Calculated properties

Formula	Space group	Case	Method	Work function [eV]	experiment
FeMoSi2	-	(001)-oriented slab, ~9 Å thick, indexed on the ordered crystal's axes	DFT-PBE	3.84	-
AlZr	P-6m2	(11-20) surface, 9.2 Å film	DFT-PBE	3.11	-
bcc iron	Im-3m, #229	(1 1 1) surface plane, slab thickness = 4.0 Å	DFT-PBEsol	4.02	work function 4.81 eV ((111) face)
AgCu2Al3	C2	(100) surface, 9.1 Å film	DFT-r2SCAN	4.50	-
tantalum (Ta)	Im-3m, #229	(1 1 0) surface plane, slab thickness = 9.3 Å	DFT-PBE	4.97	work function 4.8 eV (single crystal, (110) face, linear temperature fit extrapolated to 0 K, thermionic emission)
NaCl-type aluminum arsenide	-	(0 0 1) surface plane, slab thickness = 13.1 Å	DFT-PBEsol	4.76	-
Ru2TiW	P4/mmm, #123	(1 1 0) surface plane, slab thickness = 10.4 Å	DFT-PBE	4.56	-
hafnium nitride (HfN)	P6_3/mmc, #194	(10-10) surface plane, slab thickness = 8.1 Å	RPBE	3.61	HfN (Fm-3m): work function 3.7 eV
Hf3O8	Cmmm	(010) surface, 5.6 Å film	DFT-PBE	6.61	-
HfMoN2	P-6m2, #187	(11-20) surface plane, slab thickness = 9.0 Å	DFT-PBE	3.91	-
Pt2Ni3	-	(100) film, about 8 Å thick ({211} on the underlying cubic axes), with Mn for the outermost Pt	DFT-PBE	4.29	-
K2NiF4-type O4Sr2V	-	(0 0 1) surface plane, slab thickness = 18.9 Å	DFT-r2SCAN	1.96	-